Compound	Space group	Case	measured	Functional	Average volume per atom [Å^3/atom]
Pu4As3P	Pm-3m	-	-	PET-OMat-S (machine-learned potential)	24.5
AuPd4Ba2Sb3	P-4m2	-	-	r2SCAN	24.0
SnCoCu2S4	Fmm2	-1% axial strain in the [010] direction	unstrained SnCoCu2S4 (I-42m): volume = 19.63 Å³/atom (diffraction)	MACE-MPA-0 (machine-learned potential)	19.4
NiCuO2	R-3m	-	-	SevenNet-0 (machine-learned potential)	10.9
ordered PbGe0.4Sn0.6	Imm2	under biaxial strain of -1% in the (010) plane	-	PBEsol	35.0
Al5Co4Mo	P4/mmm	under biaxial strain of +2.4% in the (001) plane	-	HSE06	12.2
L12-ordered PtFe3	-	+4.5% axial strain in the [110] direction	unstrained PtFe3 (Pm-3m): volume = 12.97 Å³/atom (diffraction)	MACE-MPA-0 (machine-learned potential)	13.1
ordered TiAuAl0.5In0.5	P-4m2	-	-	MS1	19.5
Zr3PtS6Se2	R-3m	-1.6% axial strain in the [0001] direction	-	r2SCAN	23.2
C9H5N	P-1	-	volume = 11.28 Å³/atom (120 K, diffraction)	r2SCAN+rVV10	10.7
Al2In3BAs6	P3m1	-	-	MACE-MPA-0 (machine-learned potential)	24.9
N2S3O2	C2/c	-	-	r2SCAN+D3(BJ)	16.6
ordered Mo3Sn0.5Ge0.5	P4/mmm	-	-	PBEsol	15.6
PtNiCo8Ir2	C2	-	-	PET-OMat-S (machine-learned potential)	12.1
O	C2/m	at 4.5 GPa	-	r2SCAN+D3(BJ)	9.7
antiperovskite Ca3SnO	Pm-3m	-	volume = 22.59 Å³/atom (diffraction)	PBEsol	21.7
AlNaGeSe4	I-4	-	-	PBEsol	26.4
InTe	Fm-3m	-1% axial strain in the [110] direction	unstrained InTe (Fm-3m): volume = 29.22 Å³/atom (diffraction)	PBEsol	29.1
Be2Si2BiAs3	C2	-	-	HSE06	20.6
InAu2PdAg	P3m1	-	-	PBEsol	18.9
CoU2S5	C2/c	under biaxial strain of +3% in the (001) plane	-	PET-OMat-S (machine-learned potential)	19.4
ZrSiS4	I41/amd	-	-	HSE06	21.0
CuAgRb2Te2	P-6m2	-	-	r2SCAN	33.0
AgNaI6	P-1	-	-	r2SCAN	44.7